When FeCo2Ga (Fm-3m) is measured, the volume is 11.80 Å³/atom (diffraction). PET-OMat-S (machine-learned potential) gives FeCo2Ga in Fm-3m a cell volume per atom of 12 Å³ per atom.
In the lab, C20H17N3O3 (P1) shows a volume of 10.45 Å³/atom (293 K, diffraction). rVV10 predicts that C20H17N3O3 in P1 has a cell volume per atom of 10 Å³ per atom.
PBEsol gives Np2Rh2Zn in P4/mbm a cell volume per atom of 19 Å³ per atom.
SevenNet-0 (machine-learned potential) predicts that Mn5Rh in Amm2 has a cell volume per atom of 12 Å³ per atom.
PBEsol gives TiFe6Ge4Si2 in P6/mmm (+3% [1-100] uniaxial strain) (remark: doubtful) a cell volume per atom of 13 Å³ per atom.
In experiments on unstrained Pd2Si (P-62m), the volume is 13.94 Å³/atom (diffraction). PBEsol predicts that hexagonal Pd2Si (+1.5% [11-20] uniaxial strain) has a cell volume per atom of 14 Å³ per atom.
r2SCAN gives Ti4GaC2S in P-6m2 a cell volume per atom of 13 Å³ per atom.
MACE-MPA-0 (machine-learned potential) gives Nb5CrMn6 in Immm a cell volume per atom of 14 Å³ per atom.
r2SCAN predicts that Cd5Sn2S7 in C2/m (under 2 GPa pressure) has a cell volume per atom of 21 Å³ per atom.
MEAM (force field) gives Co5Ni7 in C2/m a cell volume per atom of 11 Å³ per atom.
MACE-MPA-0 (machine-learned potential) predicts that ordered Al0.25In0.75N in Amm2 has a cell volume per atom of 15 Å³ per atom.
rVV10 predicts that C16H10ZnN4O2 in P-1 (under 2 GPa pressure) has a cell volume per atom of 9 Å³ per atom.
PET-OMAD-S (machine-learned potential) predicts that Ge3Si2C in P3m1 (+1.5% uniaxial strain along [0001]) has a cell volume per atom of 18 Å³ per atom.
Measurements on Cs3AuGe4 (Pmmn) find a volume of 35.69 Å³/atom (diffraction). LDA predicts that Cs3AuGe4 in Pmmn has a cell volume per atom of 33 Å³ per atom.
HISS predicts that ZrRuCoAl in F-43m (remark: doubtful: the cell isn't fully relaxed) has a cell volume per atom of 14 Å³ per atom.
Experimentally, unstrained Ag2HgSnSe4 (Pmn21) has a volume of 27.13 Å³/atom (diffraction). PBEsol predicts that Ag2HgSnSe4 in Pmn21 (-1% uniaxial strain along [001]) has a cell volume per atom of 27 Å³ per atom.